Calculated properties

Crystal; Space group; System; Method; Remark; Theoretical band gap [eV]; experiment
iodyl fluoride; No. 9; under biaxial strain of +2% in the (010) plane; HSE06+D3(BJ); doubtful: it relaxed to a cell whose proportions differ from the given one's by over 8%; 4.41; -
MgHfAg4; Cmmm; at 6 GPa; optB88-vdW; -; 0.00; -
chalcopyrite CuTlTe2; -; (001) in-plane biaxial strain of -1.5%, no out-of-plane cell relaxation; r2SCAN; -; 0.00; unstrained CuTlTe2 (phase not stated): band gap = 0.9 eV
chromium sesquisulfide; No. 167; -; PBEsol; -; 0.24; Cr2S3 (phase not stated): band gap = 0.9 eV (n-type)
Mg1 Mo1 N2; No. 194; at 3 GPa; HSE06; -; 1.30; -
lead diselenide; No. 140; +0.75% [100] uniaxial strain; sX-LDA; -; 0.00; -
NaYAs2O7; C2; +1% uniaxial strain along [100]; v2-sregTM; -; 4.01; -
S6 Sn1 Zr2; No. 12; -; vdW-DF3-opt1; -; 0.53; -
Ti3Mo3PdAl; R3; -; PBEsol; -; 0.00; -
ordered Cd0.2Zn0.8Te; No. 156; under biaxial strain of -2% in the (0001) plane; LDA; -; 0.72; -
Ag1 Ga1 Pd1 Pt1; No. 99; -; HSE06; -; 0.00; -
ordered Cs0.5K0.5LaO2; No. 187; -; HSE06; -; 4.41; -
In1 N1 Nd3; No. 221; -; HSE06; -; 0.00; -
cinnabar (HgS); P3221; -; mTASK; -; 2.50; band gap = 2.0 eV (red form)
barium nickelate; No. 186; under uniaxial strain of +2.4% in the [1-100] direction, other dimensions fixed; HSE06; doubtful: the cells may differ in a second way, such as a distortion that only some of them made, so their differences needn't come from the stated change; 3.14; -
Ir1 Mo2 Ti1; No. 216; fixed TiMo2Al cell; LDA; -; 0.00; -
ordered MgBr0.5I1.5; No. 6; +3% [010] uniaxial strain; HSE06+D3; -; 4.45; -
3R-MoSSe; No. 160; under biaxial strain of -0.75% in the (0001) plane; evGW0@PBEsol; doubtful: the step to a band edge, which was taken from another method's bands, may not hold here; 1.30; MoSSe (P3m1): band gap = 1.96 eV (film, 1 layer, 13 K, scanning tunnelling spectroscopy)
I4 K2 Se1; No. 139; -; DD-r²SCANH; -; 3.11; -
At2 H1 Lu1; No. 194; -; optB86b-vdW; -; 2.36; -
Al1 In1 Mg1 O4; No. 160; -; evGW@r²SCAN; -; 5.42; -
ordered NbS0.75Se1.25; No. 156; +1.2% [1-100] uniaxial strain; HSE06+D3(BJ); -; 0.00; -
Ga1 Ru2 Ti3; No. 123; -; HSE06; -; 0.00; -
ordered CdSe0.75S0.25; No. 38; -; DSH+SOC; -; 2.10; -